We ran PBEsol on RuSi (P213) (on the lattice of CoSi) and found that its computed E<sub>g</sub> is 0.20 eV.

When cubic NaSbF<sub>6</sub> (Fm-3m) (+1.6% strain along the [110] axis, no transverse cell relaxation) is calculated with PBE0@PBE, the computed E<sub>g</sub> is 8.19 eV.

We ran WC on cubic NiCuAl (F-43m) (constrained to the RuCuAl lattice) and found that its computed E<sub>g</sub> is 0.00 eV.

We ran optB88-vdW on W3MoSe8 (Pmm2) (-2% biaxial strain in the (010) plane) and found that its computed E<sub>g</sub> is 0.86 eV.

When LiCl (P63mc) is calculated with HSE06, the computed E<sub>g</sub> is 7.34 eV. Experiment gives LiCl (phase not stated) a band gap of 9.4 eV (minimum gap).

We ran LDA on SnSi4C (P3m1) (-1.6% biaxial strain in the (0001) plane) and found that its computed E<sub>g</sub> is 0.00 eV.

When orthorhombic ordered TaW<sub>0.5</sub>Mo<sub>0.5</sub>S<sub>4</sub> (Pmm2) (uniaxial strain ∥ [100]: +2.4%) is calculated with PBE, the computed E<sub>g</sub> is 0.00 eV.

When GeS (Pnma) (on the lattice of GeSe) is calculated with r²SCAN, the computed E<sub>g</sub> is 1.65 eV. When unstrained GeS (orthorhombic, Pnma) is measured, the band gap is 1.65 eV (direct).

We ran non-SCC DFTB+LJ (tight binding) on an atomically thin sheet of C (uniaxially strained in-plane by -1%, normal to a shortest lattice vector) and found that its computed E<sub>g</sub> is 0.00 eV.

When Ga2PAs (P-4m2) (on the lattice of Al2PAs) is calculated with HSE06, the computed E<sub>g</sub> is 1.75 eV. As measured, unstrained Ga2PAs (alloy, F-43m) has a band gap of 2.0 eV (300 K).

We ran LDA+SOC on trigonal ZrS<sub>2</sub> (P-3m1) and found that its computed E<sub>g</sub> is 0.52 eV. Measurements on it find a band gap of 1.68 eV (n-type).

We ran PBE on TaVC (P3m1) and found that its computed E<sub>g</sub> is 0.00 eV.

We ran r²SCAN0 on MgF2 (P3121) and found that its computed E<sub>g</sub> is 9.79 eV. When MgF2 (P42/mnm) is measured, the optical gap is 11.8 eV (single crystal, approximate one-photon absorption edge).

When tetragonal ordered PbHf<sub>0.5</sub>Ti<sub>0.5</sub>O<sub>3</sub> (P4/mmm) is calculated with PBEsol, the computed E<sub>g</sub> is 2.23 eV.

When tetragonal NaAg<sub>2</sub>PS<sub>4</sub> (I-4) is calculated with PBE+D4, the computed E<sub>g</sub> is 1.39 eV.

We ran WC on trigonal FeNi<sub>3</sub>Si<sub>2</sub> (P-3m1) (under 3 GPa) and found that its computed E<sub>g</sub> is 0.00 eV.

We ran HSE06@PBE on trigonal ordered ZnS<sub>0.75</sub>Se<sub>0.25</sub> (P3m1) (under 3 GPa) and found that its computed E<sub>g</sub> is 2.90 eV.

When monoclinic ordered Ga<sub>0.75</sub>Al<sub>0.25</sub>P<sub>0.75</sub>As<sub>0.25</sub> (Cm) (+0.8% isotropic strain within the (001) plane) is calculated with HSE06@PBE, the computed E<sub>g</sub> is 2.09 eV.

When laurite (RuS<sub>2</sub>) (-0.75% isotropic strain within the (001) plane) is calculated with HSE06@PBE, the computed E<sub>g</sub> is 1.67 eV. Measurements on RuS2 (pyrite, Pa-3) find a band gap of 1.25 eV (n-type).

We ran r²SCAN+D3(BJ) on a sheet of Sb2SSeTe (+1.5% biaxial strain in its plane) and found that its computed E<sub>g</sub> is 0.99 eV.

When monoclinic ordered Ta<sub>0.5</sub>Nb<sub>0.5</sub>P<sub>2</sub> (Cm) is calculated with HSE06, the computed E<sub>g</sub> is 0.00 eV.

We ran GFN1-xTB (tight binding) on tetragonal ordered Sn<sub>0.2</sub>Si<sub>0.8</sub>C (I-4m2) (-1.5% isotropic strain within the (001) plane) and found that its computed E<sub>g</sub> is 1.75 eV.

We ran HSEsol on tetragonal Ba<sub>2</sub>HfPbO<sub>6</sub> (P4/mmm) and found that its computed E<sub>g</sub> is 1.37 eV.

We ran HSE06 on hexagonal Sc<sub>2</sub>LuAlO<sub>6</sub> (P-6m2) (uniaxial strain ∥ [0001]: +3%) and found that its computed E<sub>g</sub> is 5.19 eV.